Calculated properties

With DFT (r2SCAN), we obtain for cubic BaTiO3 in Pm-3m a volume of 12.7 Å^3/atom. Measurements on it find a volume of 12.87 Å³/atom (diffraction).
Calculations on Ir2O3 in R-3c with DFT (r2SCAN) yield a volume of 11.0 Å^3/atom.